MgY8 (Fmmm, no. 69); r²SCAN; bulk modulus: 39 GPa
Zn4Ag2Sr3 (C2/m, no. 12); r²SCAN; bulk modulus: 40 GPa
AuAgMgSr (R3m, no. 160); r²SCAN; bulk modulus: 44 GPa
CuH4P2O6 (P21/c); r²SCAN; bulk modulus: 29 GPa
Cu2ScCaGe2 (P-3m1, no. 164); r²SCAN; bulk modulus: 79 GPa
SnMg3Cs2As4 (Cm, no. 8); r²SCAN+rVV10; bulk modulus: 34 GPa
Cr2CAs (R-3m, no. 166); r²SCAN; bulk modulus: 167 GPa
Ni4As3Se5 (R3, no. 146); r²SCAN; bulk modulus: 90 GPa
Nb11Hf (Cmmm, no. 65); r²SCAN; bulk modulus: 165 GPa
BiCuSr (P63/mmc, no. 194); r²SCAN+rVV10; bulk modulus: 49 GPa
MgZnS2 (P3m1); r²SCAN; bulk modulus: 68 GPa
Mn3RuN (Pmmm); r²SCAN; bulk modulus: 147 GPa
Ba3TaN3Cl2 (P63cm); r²SCAN; bulk modulus: 58 GPa
MnTaSi2 (Immm, no. 71); r²SCAN; bulk modulus: 196 GPa
Y3Mg3PtCuAg (P-6); r²SCAN; bulk modulus: 68 GPa
Ru5Ta2Si (Pbam, no. 55); r²SCAN; bulk modulus: 288 GPa
C10H18O4 (P-1, no. 2); r²SCAN+rVV10; bulk modulus: 14 GPa
Sn2La2O7 (Fd-3m, no. 227); r²SCAN; bulk modulus: 173 GPa [measured: bulk modulus = 190 GPa (polycrystal, ultrasonic resonance)]
BaP15 (P-1, no. 2); r²SCAN+rVV10; bulk modulus: 31 GPa
YAu4 (I4/m); r²SCAN; bulk modulus: 124 GPa
Y3Pd4P4 (Immm); r²SCAN; bulk modulus: 103 GPa
MoVTa3Se10 (R3m, no. 160); r²SCAN+rVV10; bulk modulus: 46 GPa
Eu2O2Br (C2/m, no. 12); r²SCAN; bulk modulus: 56 GPa
KSrAs (Pnma); r²SCAN+rVV10; bulk modulus: 26 GPa
Ti2ZnC (P63/mmc); r²SCAN; bulk modulus: 133 GPa
SnPd4Ti (C2/m, no. 12); r²SCAN; bulk modulus: 165 GPa
SnRu3Ti2 (P4/mmm, no. 123); r²SCAN; bulk modulus: 223 GPa
stannite-type SnCdCu2Se4; r²SCAN; bulk modulus: 60 GPa
PtAsP (P21/c, no. 14); r²SCAN; bulk modulus: 163 GPa
Bi2ZnPt7P2 (I4/mmm, no. 139); r²SCAN; bulk modulus: 151 GPa
Ta3Mo2Fe (P4/mmm); r²SCAN; bulk modulus: 225 GPa
ThCd3 (P63/mmc); r²SCAN; bulk modulus: 73 GPa